DFT results

Within MACE-MPA-0 (machine-learned potential), BaSr2Hf3O9 (Cmmm, #65) is found to have a V/N of 14.4 Å^3/atom. Within DFT (PBEsol), Mn2STe (Pm, #6) (-0.75% uniaxial strain along [100]) is found to have a V/N of 21.7 Å^3/atom. Within r2SCAN meta-GGA, Cs3CoBr5 (I4/mcm) is found to have a V/N of 39.5 Å^3/atom. Experiment gives Cs3CoBr5 (I4/mcm) a volume of 37.39 Å³/atom (diffraction). Within r2SCAN meta-GGA, rock-salt KBr (Fm-3m, #225) is found to have a V/N of 36.1 Å^3/atom. In the lab, KBr (Fm-3m) shows a volume of 35.94 Å³/atom (diffraction). WPtPd (Imm2, #44) (-2.4% biaxial strain in the (001) plane) was studied in EAM (force field), where its V/N equals 15.8 Å^3/atom. Within MACE-MPA-0 (machine-learned potential), hcp Hf (P63/mmc) is found to have a V/N of 22.4 Å^3/atom. In experiments on it, the volume is 22.38 Å³/atom (diffraction). Within DFT (PBE), TlSe (P63/mmc) (+1% biaxial strain in the (0001) plane) is found to have a V/N of 34.6 Å^3/atom. Measurements on unstrained TlSe (I4/mcm) find a volume of 28.02 Å³/atom (diffraction). Within DFT-LDA, Mg6S2SeTe3 (Cm, #8) is found to have a V/N of 27.3 Å^3/atom. Within EAM (force field), Fe2CoPd (P4/mmm, #123) is found to have a V/N of 12.5 Å^3/atom. SnSi3C2Ge2 (P3m1) was studied in GFN1-xTB (tight binding), where its V/N equals 15.9 Å^3/atom. Ga5AlP2As4 (R3) (at 4 GPa) was studied in DFT (PBE), where its V/N equals 21.8 Å^3/atom. Ti (Im-3m, #229) was studied in DFT (PBEsol), where its V/N equals 16.5 Å^3/atom. When it is measured, the volume is 17.68 Å³/atom (298 K, diffraction). Within PET-OMAD-S (machine-learned potential), SiO2 (P212121) (-0.75% biaxial strain in the (100) plane) is found to have a V/N of 14.6 Å^3/atom. Experiment gives unstrained SiO2 (P212121) a volume of 15.57 Å³/atom (diffraction). rock-salt VN was studied in revPBE, where its V/N equals 8.8 Å^3/atom. When it is measured, the volume is 8.79 Å³/atom (diffraction). SnGeO4 (F-43m, #216) was studied in rigid-ion Morse (force field), where its V/N equals 24.7 Å^3/atom. Within r2SCAN meta-GGA, Ta5NbV2C8 (P2/m, #10) is found to have a V/N of 10.7 Å^3/atom.